First-principles data

crystal	space group	system	method	remark	result	observed
monoclinic InGa2N3	Cm, #8	-2% biaxial strain in the (001) plane	GFN1-xTB (tight binding)	-	V/N 13.9 Å³ per atom	-
orthorhombic FeCoNi	Imm2, #44	-	revTPSS	-	net spin moment 1.60 μB/atom	Fe0.333Co0.333Ni0.333 (alloy, Fm-3m): saturation moment per atom 1.702 μB (5 K, SQUID magnetometry)
monoclinic ordered Hf0.5Zr0.5S2	P2/m, #10	-	PBE+D3(BJ)	-	wavenumber of the lowest-lying optical phonon at the Brillouin zone centre (negative if imaginary) 64.20 1/cm	-
orthorhombic TaRuO4	Cmmm, #65	-	DFT-PBE	-	V/N 11.5 Å³ per atom	-
monoclinic GaAlO3	C2/m, #12	+1.6% uniaxial strain along [100], other dimensions held	DFT-PBEsol	-	electron effective mass 0.31 m_0	-
tetragonal Ge2C	I4/mmm, #139	-	optB88-vdW	-	V/N 16.4 Å³ per atom	-
rhombohedral ordered ZnGa1.5Al0.5O4	R-3m, #166	+1.5% biaxial strain in the (0001) plane, other dimensions held	DFT-PBEsol	-	E_strain 5.985 meV per atom; average in-plane normal stress (+ tensile, − compressive) 6.511 GPa	-
anatase titanium dioxide	I41/amd, #141	-2% biaxial strain in the (110) plane	DFT-HSE06	-	calculated electronic band gap 3.48 eV	unstrained TiO2 (anatase, I41/amd): band gap 3.2 eV
orthorhombic Hf4CN3	Cmmm, #65	-	DFT-PBEsol	-	lattice constant a 6.400 Å; b-axis length 9.038 Å; c-axis lattice parameter 3.195 Å; crystal density 13.80 g cm⁻³; nearest-neighbor distance averaged over all atoms 2.252 Å; minimum first-shell distance around N 2.260 Å	-
rhombohedral zinc germanium nitride (ZnGeN2)	R3m, #160	-	DFT-PBE	without LO-TO splitting	ω_max(Γ) 741 1/cm	ZnGeN2 (Pna21): highest zone-centre phonon 785.9 cm⁻¹ (single crystal, polarized micro-Raman)
HfO2	P42/nmc	+3% biaxial strain in the (001) plane	DFT-r2SCAN	-	electron effective mass 0.73 m_0	-
orthorhombic TaMoW2	Pmmm, #47	-	DFT-PBEsol	-	heat of formation -0.11 eV per atom	-
tetragonal MgSnS2	P4/nmm, #129	at 4 GPa	GLLB-SC	-	calculated smallest valence-to-conduction band gap at the same k-point 2.109 eV	-
monoclinic Co3NiSi8	C2/m, #12	+0.5% biaxial strain in the (001) plane	DFT-PBE	-	density of states within about 0.4 eV of the Fermi energy 0.286 states/eV per atom; E_strain 0.459 meV per atom; average in-plane normal stress (+ tensile, − compressive) 1.197 GPa	-
Bi6Te5Se	P3m1	-	GFN1-xTB (tight binding)	without LO-TO splitting	ω_max(Γ) 205 1/cm	-
15R-ZnS	R3m	-2.4% uniaxial strain along [11-20]	DFT-PBEsol	-	V/N 19.0 Å³ per atom	unstrained ZnS (15-layer polytype, R3m): volume 19.85 Å³/atom (diffraction)